Computed values

[r²SCAN+U] cesium silver nickel fluoride Cs₂AgNiF₆ (Cmmm, No. 65): largest atomic magnetic moment = 1.68 Bohr magnetons, saturation magnetisation μ_0M_s = 0.00 T, min(E_non-FM) − EFM = -84 meV per magnetic atom
[r²SCAN+U] strontium cobaltite (SrCoO₃) (P4₂/mnm, No. 136): largest atomic magnetic moment = 2.41 Bohr magnetons, saturation magnetisation μ_0M_s = 0.64 T, abs(P(EF)) = 47 %, min(E_non-FM) − EFM = 18 meV per magnetic atom [experimental value: SrCoO3 (cubic perovskite, Pm-3m): ordered moment = 2.1 μB (polycrystal, for Co, electrochemical synthesis), saturation moment per atom = 0.5 μB]
[r²SCAN+U] rubidium chromium fluoride Rb₃Cr₄F₁₂ (R-3, No. 148): largest atomic magnetic moment = 3.12 Bohr magnetons, saturation magnetisation μ_0M_s = 0.62 T, min(E_non-FM) − EFM = 11.1 meV per magnetic atom
[r²SCAN+rVV10] MnC₆S (Amm2, No. 38): largest atomic magnetic moment = 4.27 Bohr magnetons, saturation magnetisation μ_0M_s = 0.00 T, min(E_non-FM) − EFM = -65 meV per magnetic atom
[DFT (r2SCAN)] HgIn(CO₃)₂ (R-3, No. 148): largest atomic magnetic moment = 0.28 Bohr magnetons, saturation magnetisation μ_0M_s = 0.00 T, min(E_non-FM) − EFM = -27 meV per magnetic atom
[DFT (r2SCAN)] UMnB4 (Pbam): largest atomic magnetic moment = 2.42 Bohr magnetons, saturation magnetisation μ_0M_s = 0.00 T, abs(P(EF)) = 0.0 %
[DFT (r2SCAN)] europium copper aluminum germanide Eu₂CuAl₄Ge₂ (I4/mmm, No. 139): largest atomic magnetic moment = 6.89 Bohr magnetons, saturation magnetisation μ_0M_s = 0.00 T, abs(P(EF)) = 0.0 %, min(E_non-FM) − EFM = -8 meV per magnetic atom
[DFT (r2SCAN)] manganese cobalt nitride MnCo₃N (Pm-3m, No. 221): largest atomic magnetic moment = 3.88 Bohr magnetons, saturation magnetisation μ_0M_s = 1.87 T, abs(P(EF)) = 15 %, min(E_non-FM) − EFM = 213.9 meV per magnetic atom